{"formula": "rhombohedral ZrV2C2", "sg": "R-3m, no. 166", "xc": "PET-OMAD-S (machine-learned potential)", "remark": "without LO-TO splitting", "highest optical phonon frequency at Γ [cm⁻¹]": 632}
{"formula": "monoclinic Pt3Se4Te2", "sg": "Cm, no. 8", "case": "at 4.5 GPa", "xc": "rev-vdW-DF2", "volume [A^3/atom]": 20.6}
{"formula": "rhombohedral MgCdSeTe", "sg": "R3m, no. 160", "case": "+2% biaxial strain in the (10-10) plane, other dimensions held", "xc": "DD-RSH-CAM", "theoretical min. direct gap [eV]": 1.877}
{"formula": "PbLaFeSnO6", "sg": "Pc", "xc": "CAM-B3LYP", "remark": "not the ground state", "magnetic moment [Bohr magnetons per atom]": 0.50}
{"formula": "tetragonal LiIn5S4Se4", "sg": "P-42m, no. 111", "case": "-1% uniaxial strain along [110]", "xc": "DFT (PBEsol)", "remark": "doubtful", "harmonic average of the effective mass of holes over crystal directions [mₑ]": 0.375}
{"formula": "cubic Ta7Ir", "sg": "Pm-3, no. 200", "xc": "hybrid DFT (HSE06)", "formation energy [eV per atom]": -0.32}
{"formula": "B5P3As2", "sg": "C2", "xc": "DFT (r2SCAN)", "formation energy [eV per atom]": -0.33}
{"formula": "langasite-type Ca3Al3Si2TaO14", "xc": "MACE-MPA-0 (machine-learned potential)", "lowest zone-centre optic mode frequency (negative when imaginary) [cm⁻¹]": 66.37}
{"formula": "Al3BAs3Sb", "sg": "Amm2", "xc": "hybrid DFT (HSE06)", "remark": "doubtful: it includes the strain energy of another functional's geometry", "formation energy [eV per atom]": -0.30}
{"formula": "orthorhombic Fe2CoNiGe8", "sg": "Immm, no. 71", "case": "+1.6% biaxial strain in the (010) plane", "xc": "SevenNet-0 (machine-learned potential)", "E(ε) − E(0) [meV per atom]": 5.139, "average in-plane normal stress (+ tensile, − compressive) [GPa]": 2.946}
{"formula": "trigonal LaSnSbO6", "sg": "P-31m, no. 162", "xc": "hybrid DFT (HSE06)", "volume [A^3/atom]": 14.5}
{"formula": "LuNi5", "sg": "P6/mmm", "case": "+1% uniaxial strain along [0001]", "xc": "PET-OMat-S (machine-learned potential)", "volume [A^3/atom]": 13.2, "experiment": "unstrained LuNi5 (P6/mmm): volume = 13.39 Å³/atom (diffraction)"}